First-principles data

HSEsol gives ScInGa2O6 [P-3m1, trigonal] a calculated band gap of 3.72 eV.

PBEsol predicts that a 2D sheet of ScFeCl6 (in-plane ε_xx = ε_yy = +1%) has a mean distance to the nearest neighbour of 2.392 Å, a height between the outermost atoms of 2.769 Å, a shortest distance from Fe to its first shell of neighbours of 2.380 Å and a longest distance from Fe to its first shell of neighbours of 2.380 Å.

PBEsol predicts that Al3P2As [P3m1, trigonal] (+2.25% biaxial strain parallel to (10-10)) has a volume of 21.9 Å³ per atom.

PET-OMat-S (machine-learned potential) predicts that CoNiB [Ima2] (+1.6% biaxial strain in the (001) plane, other dimensions held) has an energy relative to the unstrained cell of 7.463 meV/atom and a mean in-plane stress, positive in tension of 8.286 GPa.

MACE-MPA-0 (machine-learned potential) predicts that AuInO2 [R-3m, rhombohedral] (using the AgInO2 cell parameters) has a shear modulus (Hill average) of 38.97 GPa, a Young's modulus (Hill average) of 104.1 GPa, an elastic constant C11 of 140.3 GPa, an elastic constant C12 of 65.07 GPa, an elastic constant C13 of 80.50 GPa and an elastic constant C33 of 265.1 GPa.

r²SCAN+D3(BJ) gives ordered Hg0.5Zn0.5Te [P3m1, trigonal] a volume of 31.2 Å³ per atom.

PBE gives Ca8Rh2Co3 [Pm-3m] a largest spin moment on one atom of 0.000 μB.

r2SCAN predicts that Li2SiO3 [Cmc21, orthorhombic] ((001)-plane biaxial strain: -3.6%, cell clamped out of plane) has a mean electron mass of 0.57 electron masses.

PET-OMat-S (machine-learned potential) predicts that V2CrTa3C6 [C2/m, monoclinic] has a bulk modulus of 262 GPa.

PBEsol predicts that ordered Zr5Al0.5Ga0.5Sb3 [P-31m, trigonal] has a density of states within about 0.4 eV of the Fermi level of 0.481 states/eV per atom.

LDA predicts that YAlO3 [R32, rhombohedral] has a mean electron mass of 0.51 electron masses.

PBE gives Nb2CN [Imm2, orthorhombic] (+3% biaxial strain parallel to (010)) a lattice constant a of 3.097 Å, a lattice constant b of 5.687 Å, a lattice constant c of 5.367 Å, a density of 7.444 g/cm³, a mean distance to the nearest neighbour of 2.258 Å and a shortest distance from C to its first shell of neighbours of 2.269 Å.

CHGNet 0.3.0 (machine-learned potential) gives Pb6S5Se [P-3m1, trigonal] (+4.5% biaxial strain parallel to (0001)) an energy relative to the unstrained cell of 9.297 meV/atom and a mean in-plane stress, positive in tension of 1.209 GPa.

rev-vdW-DF2 gives MoReSe4 [P-6m2] a net moment of 0.06 μB per atom.

PET-OMat-S (machine-learned potential) gives Li3PS4 [I-42m] (+1% uniaxial strain along [110]) a volume of 19.9 Å³ per atom.

PBE0 gives ScAgBr4 [P2/m, monoclinic] ([001] axis strained uniaxially by -2.4%) a calculated smallest direct gap of 3.356 eV.

AM05 predicts that HfSnO4 [P-4m2, tetragonal] (remark: doubtful: it includes the strain energy of another functional's geometry) has an energy of formation of -2.48 eV per atom.

LDA predicts that Co2Ag3Al [P2/m] (on the lattice of Co2Ag3Cu) has a density of states within about 0.2 eV of the Fermi level of 1.023 states/eV per atom, a spin polarisation near the Fermi level of -65.90 % and a largest spin moment on one atom of 1.312 μB.

PBE+U predicts that a 2D sheet of AlOCl (using the VOCl cell parameters) has an electron affinity of 2.75 eV.

PBE gives CSiO4 [F-43m, cubic] a static permittivity of 5.2.

PBE predicts that L12 FePt3 [Pm-3m, cubic] (remark: not the ground state) has a net moment of 1.04 μB per atom. As measured, Fe0.25Pt0.75 (alloy, Fm-3m) has a saturation moment per atom of 0.94 μB (4.2 K, magnetization).

PBEsol gives vacancy-ordered double perovskite Rb2TeCl6 [Fm-3m, cubic] a lattice constant a of 10.22 Å, a density of 3.182 g/cm³ and a mean distance to the nearest neighbour of 2.784 Å. When it is measured, a = 10.233 Å (K2PtCl6 type, single crystal, Weissenberg and precession X-ray) and the density is 3.146 g/cm³.

GFN1-xTB (tight binding) predicts that GeSi3 [R3m] (+2% biaxial strain in the (0001) plane) has a lowest optical phonon at the zone centre (negative if imaginary) of 79.85 cm⁻¹.

PBE predicts that matlockite-type SrFBr [P4/nmm, tetragonal] ([110] axis strained uniaxially by -2%) has a mean electron mass of 0.33 electron masses.